With r2SCAN, we obtain for wurtzite CdSe (#186) (at p = 2 GPa) a reciprocal of the direction-averaged inverse hole effective mass of 0.283 m_e. When CdSe (P63mc) at ambient pressure is measured, the hole mass is 0.6 m_e (density-of-states). With PBE0@PBE, we obtain for Rb4HCl3 (P4/mmm) a calculated band gap of 5.03 eV. With PBE+D3(BJ), we obtain for SnMoS₄ (#8) (-3% (100) biaxial strain) a mean density of states in a window of roughly ±0.2 eV centred on E_F of 0.365 states/eV per atom, an E_strain of 18.37 meV/atom and an average in-plane normal stress (+ tensile, − compressive) of -4.998 GPa. With r2SCAN, we obtain for PtB (#194) a heat of formation of 0.20 eV/atom. Calculations on cubic Si₃N₄ with revPBE (remark: doubtful: it includes the strain energy of another functional's geometry) yield a total energy with respect to the P31c structure of 155.3 meV/atom. With r2SCAN, we obtain for Ga5AlP6 (Cm) a calculated lowest direct bandgap of 1.800 eV. Calculations on HgBiO₂ (#194) with r2SCAN yield a mean density of states in a window of roughly ±0.2 eV centred on E_F of 0.559 states/eV per atom. With PBE+D3(BJ), we obtain for ordered Cs₀.₅Na₀.₅F (#166) an ε(0) of 9.3. Calculations on NiAs-type CrTe (uniaxial strain ε = -1% along [112̄0]) with MACE-MPA-0 (machine-learned potential) yield a volume per atom of 23.3 Å³ per atom. Experimentally, unstrained CrTe (P63/mmc) has a volume of 21.31 Å³/atom (diffraction). With PET-OMat-S (machine-learned potential), we obtain for Hf₂WMo₂C₅ (#166) (-1% (0001) biaxial strain) an E_strain of 3.472 meV/atom and an average in-plane normal stress (+ tensile, − compressive) of -5.055 GPa. Calculations on ordered SnS₀.₅Te₀.₂₅Se₀.₂₅ (#6) (+2.4% equibiaxial strain in (001), other strain components zero) with LDA yield a calculated lowest direct bandgap of 0.742 eV. Calculations on ordered W₀.₅Mo₀.₅SSe (#156) (uniaxial strain ε = -1% along [112̄0]) with r2SCAN0 yield a calculated lowest direct bandgap of 2.020 eV. When W0.5Mo0.5SSe (alloy, P63/mmc) is measured, the optical gap is 1.74 eV (nanostructure, UV-Vis absorbance).